{"compound": "Al₂Ga₂PAs₃", "space_group": "Pm, #6", "method": "vdW-DF-cx", "remark": "doubtful: it includes the strain energy of another functional's geometry", "heat of formation [eV per atom]": -0.42}
{"compound": "orthorhombic MnCoSi", "space_group": "Pnma, #62", "system": "under +4.5% shear between [010] and [100]", "method": "PBE", "average nearest-neighbour interatomic distance [Å]": 2.321, "shortest center-to-vertex distance in the Mn coordination polyhedron [Å]": 2.462, "maximum first-shell bond length around manganese [Å]": 2.776}
{"compound": "Pt3Cd3Sn2", "space_group": "Pm", "method": "PET-OMAD-S (machine-learned potential)", "bulk modulus B0 [GPa]": 92}
{"compound": "InGaSSe", "space_group": "P-6m2", "method": "GW (G0W0@PBE)", "theoretical energy band gap [eV]": 1.37}
{"compound": "TaNbC₂", "space_group": "P4/mmm, #123", "method": "PET-OMat-S (machine-learned potential)", "heat of formation [eV per atom]": -0.58}
{"compound": "BaCaZr₂O₆", "space_group": "I-42m, #121", "method": "MACE-MPA-0 (machine-learned potential)", "lowest ω_opt(Γ) (< 0 if imaginary) [cm⁻¹]": -110.6}
{"compound": "InGaAlSb₃", "space_group": "Imm2, #44", "method": "r2SCAN+D3(BJ)", "theoretical energy band gap [eV]": 0.63}
{"compound": "WMoO₄", "space_group": "Cm, #8", "system": "P = 1.5 GPa", "method": "LDA", "harmonic average of the effective mass of holes over crystal directions [m_0]": 0.398}
{"compound": "Ga₂TeSe", "space_group": "P-3m1, #164", "method": "PET-OMAD-S+D3(BJ) (machine-learned potential)", "remark": "without LO-TO splitting", "highest-frequency Γ mode without LO–TO splitting [cm⁻¹]": 295}
{"compound": "B2 NiAl", "space_group": "Pm-3m, #221", "system": "P = 3 GPa", "method": "r2SCAN+rVV10", "DOS near EF (about ±0.2 eV) [states/eV per atom]": 0.395, "average band velocity magnitude at EF [10⁵ m/s]": 7.240}
{"compound": "Hf₂W", "space_group": "Cmmm, #65", "method": "PET-MAD-S 1.6 (machine-learned potential)", "Hill-averaged shear modulus GH [GPa]": 32.69, "Young's modulus (Voigt–Reuss–Hill average) [GPa]": 89.59, "Voigt-Reuss-Hill Poisson ratio ν_VRH": 0.370, "polycrystalline longitudinal sound velocity [km s⁻¹]": 3.231, "isotropic aggregate VS [km s⁻¹]": 1.466, "ΘD (elastic) [K]": 182.2}
{"compound": "Cs₂HgPBr₆", "space_group": "P4/mmm, #123", "method": "MS2", "remark": "doubtful: it includes the strain energy of another functional's geometry", "heat of formation [eV per atom]": -1.00}
{"compound": "Eu₆Hf₃Zr₂S₁₆", "space_group": "I4/mmm, #139", "method": "PBE+U", "unit-cell parameter a [Å]": 4.973, "c [Å]": 54.55}
{"compound": "WMo3S6Se2", "space_group": "Cm", "system": "at 6 GPa", "method": "LDA", "theoretical energy band gap [eV]": 0.48}
{"compound": "cubic Laves phase ScAl₂", "system": "P = 10 GPa", "method": "r2SCAN", "lowest ω_opt(Γ) (< 0 if imaginary) [cm⁻¹]": 191.4}
{"compound": "PdCuNiSn", "space_group": "Pmm2, #25", "method": "PET-OMat-S (machine-learned potential)", "lowest ω_opt(Γ) (< 0 if imaginary) [cm⁻¹]": 79.12}
{"compound": "RbAsF₆", "space_group": "R-3, #148", "system": "-1.6% uniaxial strain parallel to [0001]", "method": "WC", "theoretical minimum direct band gap [eV]": 5.232}
{"compound": "ScAg₂Mg", "space_group": "Fm-3m, #225", "system": "-1.2% isotropic strain within the (110) plane", "method": "PBEsol", "theoretical density [g/cc]": 6.531, "average nearest-neighbour interatomic distance [Å]": 2.842, "shortest center-to-vertex distance in the Sc coordination polyhedron [Å]": 2.852, "maximum first-shell bond length around scandium [Å]": 2.880, "ε⊥ (normal to the (110) plane) [%]": 0.917}
{"compound": "MnRu2Ge", "space_group": "Fm-3m", "method": "PET-OMat-S (machine-learned potential)", "heat of formation [eV per atom]": -0.26}
{"compound": "Fe₂Ag₄GaSi", "space_group": "R-3m, #166", "method": "LDA", "magnetic moment [μB/atom]": 0.77}
{"compound": "AlTaO₄", "space_group": "C2/m, #12", "system": "-1.5% uniaxial strain parallel to [010]", "method": "PBEsol", "theoretical energy band gap [eV]": 4.11}
{"compound": "TiC", "space_group": "P63mc", "method": "CHGNet 0.3.0 (machine-learned potential)", "atomic volume [Å³/atom]": 12.0, "experiment": "TiC (Fm-3m): volume = 10.13 Å³/atom (diffraction)"}
{"compound": "Pt₂CuAl", "space_group": "P4/mmm, #123", "system": "+1.5% uniaxial strain parallel to [110]", "method": "LDA", "DOS near EF (about ±0.2 eV) [states/eV per atom]": 0.178, "average band velocity magnitude at EF [10⁵ m/s]": 6.282, "ΔE vs. the undeformed cell [meV per atom]": 2.115, "applied uniaxial stress (σ > 0 for tension) [GPa]": 3.585}
{"compound": "MgZnTe₂", "space_group": "P3m1, #156", "method": "GLLB-SC", "theoretical energy band gap [eV]": 2.38}
{"compound": "AuCl", "space_group": "P6₃/mmc, #194", "method": "HSE06", "theoretical minimum direct band gap [eV]": 0.814}
{"compound": "W₂SeO₉", "space_group": "Cmmm, #65", "method": "MACE-MPA-0 (machine-learned potential)", "bulk modulus B0 [GPa]": 139}
{"compound": "BaTeF6", "space_group": "Fdd2", "system": "+1% uniaxial strain along [010]", "method": "optB88-vdW", "remark": "doubtful", "harmonic average of the effective mass of holes over crystal directions [m_0]": 6.449}
{"compound": "NaLiC₂", "space_group": "Imm2, #44", "system": "under biaxial strain of +3% in the (010) plane, other dimensions fixed", "method": "PET-OMAD-S (machine-learned potential)", "ΔE vs. the undeformed cell [meV per atom]": 4.771, "mean in-plane stress σ∥ (positive = tensile) [GPa]": 1.579}
{"compound": "Ca₂PbSnO₆", "space_group": "P4/mmm, #123", "method": "SevenNet-0 (machine-learned potential)", "lowest ω_opt(Γ) (< 0 if imaginary) [cm⁻¹]": -169.4}
{"compound": "PdNi₆Cu₂Sn₃", "space_group": "P-3m1, #164", "system": "under biaxial strain of -4.5% in the (0001) plane, other dimensions fixed", "method": "PET-OMat-S (machine-learned potential)", "ΔE vs. the undeformed cell [meV per atom]": 73.28, "mean in-plane stress σ∥ (positive = tensile) [GPa]": -21.74}
{"compound": "WMoS4", "system": "sheet", "method": "WC", "theoretical energy band gap [eV]": 1.71}
{"compound": "MgZrTa₂O₈", "space_group": "Cm, #8", "system": "+1% isotropic strain within the (001) plane", "method": "PET-OMAD-S+D3(BJ) (machine-learned potential)", "atomic volume [Å³/atom]": 12.4}